| Formula | Symmetry | Case | Method | Remark | Calculated smallest direct gap [eV] | experimental value |
|---|---|---|---|---|---|---|
| monoclinic Ca4LaO(BO3)3 | Cm | - | r2SCAN0 | - | 7.14 | - |
| cubic MgCr2O4 | Fd-3m | - | PBE0 | - | 5.54 | MgCr2O4 (Fd-3m): band gap 3.47 eV (nanostructure, UV-vis absorbance) |
| monoclinic Ba6SbB3S12 | P2_1/c | - | revPBE | it relaxed far from the starting structure | 2.69 | - |
| layered monoclinic GeS2 | - | - | r2SCAN0 | - | 4.51 | - |
| trigonal PtSe2 | P-3m1 | with r2SCAN cell and atomic positions | an optimally tuned hybrid with spin-orbit coupling | - | 1.14 | - |
| orthorhombic Pb3(B3O7)(NO3) | Pnma | with r2SCAN cell and atomic positions | LC-ωPBE | - | 9.59 | - |
| tetragonal CuN3 | I4_1/a | - | HSEsol | - | 3.05 | band gap 4.17 eV |
| hexagonal Fe2BP3O12 | P6_3/m | geometry optimized at the r²SCAN+U level | r2SCAN0 | - | 5.59 | - |
| KTP-type TlTiO(PO4) | - | - | HSEsol | - | 4.02 | - |
| β-AgI | P63mc | on the r2SCAN+rVV10 structure | LC-ωPBE | - | 7.26 | band gap 2.8 eV (wurtzite, 300 K) |
| KPb2Cl5 | P21/c | on the r2SCAN+rVV10 structure | CAM-B3LYP | it relaxed far from the starting structure | 7.53 | band gap 4.79 eV (monoclinic) |
| marcasite-type OsP2 | Pnnm | with r2SCAN cell and atomic positions | B3LYP | - | 2.20 | - |
| tetragonal BaLa2ZnO5 | I4/mcm | - | HSE06+D3 | - | 4.93 | - |
| cubic spinel ZnGa2O4 | - | with r2SCAN cell and atomic positions | DD-r2SCANH with spin-orbit coupling | - | 5.83 | - |
| Ta3N5 | Cmcm | on the r2SCAN structure | QSGW | - | 2.91 | - |
| LiSrAl3N4 | P-1 | on the r2SCAN structure | r2SCANh | - | 4.37 | - |
| β-NaFeO2-type LiGaS2 | - | with r2SCAN cell and atomic positions | r2SCANh | - | 4.29 | band gap 4.15 eV |
| tetragonal CsAuBr3 perovskite | - | lattice parameters and atomic positions from r2SCAN+rVV10 | DD-RSH-CAM | - | 0.89 | band gap 1.6 eV |
| trigonal RbAg2SbS4 | P3_221 | - | BEEF-vdW | it relaxed far from the starting structure | 1.33 | - |
| trigonal CaI2 | P-3m1 | lattice parameters and atomic positions from r2SCAN+rVV10 | HISS | - | 5.63 | - |
| Nowotny–Juza LiZnN | - | - | RPBE | - | 0.41 | band gap 1.91 eV (at an unstated temperature) |
| BaCuSF | P4/nmm | on the r2SCAN structure | B3LYP | - | 3.18 | band gap 3.2 eV (P4/nmm, 298 K, bulk, undoped) |
| rock-salt LuN | - | - | SCAN | - | 0.81 | smallest direct gap 1.55 eV (optical absorption edge) |
| tetragonal WOCl4 | I4 | - | PBE0 | - | 3.87 | - |